Calculated properties

DFT (r2SCAN) predicts that LaLu2O3N [Pnma] has a formation energy of -3.14 eV per atom.
DFT (r2SCAN) predicts that the lanthanum zirconium nitride LaZr$_2$N$_4$ [Pnma] has a shear modulus of 82 GPa and a Young's modulus of 214 GPa.
the RPA on formation and cohesion (on r2SCAN's orbitals) predicts that Co2HfGe [Fm-3m] has a cohesive energy by the RPA of 5.04 eV per atom.
DFT (r2SCAN) gives the (110) surface of Y5Os4Ge10 [P4/mbm] (another cut) a surface energy of 1.48 J/m².
HSEsol predicts that TaSc$_{23}$Te$_{12}$S$_{24}$ [Pmm2] (remark: the magnetic order is undecided) has a magnetic moment of 0.03 μB per atom.
r2SCAN+rVV10 predicts that YSi (yttrium monosilicide) [Fm$\bar{3}$m] has a volume of 24.6 Å³ per atom.
r2SCAN+rVV10 gives LaKGeO$_4$ [Pnma] a magnetic moment of 0.00 μB per atom.
DFT (r2SCAN) predicts that the lanthanum nickel silicide LaNiSi [P2$_1$3] has a mean energy of a set of vacancies of 1.63 eV.
In the lab, Sn5Cu6 (C2/c) shows a bulk modulus of 84.4 GPa (ultrasonic pulse-echo). r2SCAN+rVV10 predicts that monoclinic Sn$_5$Cu$_6$ has a bulk modulus of 99 GPa.
r2SCAN+rVV10 predicts that GeSiAs [C2/m] has a magnetic moment of 0.00 μB per atom.
r2SCANh gives B37N35 [Pm] a density of 2.19 g/cm³ and an energy above competing phases of 63 meV/atom.
DFT (r2SCAN) predicts that intermetallic Mg$_2$Ni$_3$Ga(01$\bar{1}$5) [R$\bar{3}$m] (without spin polarization) has a work function of 4.15 eV.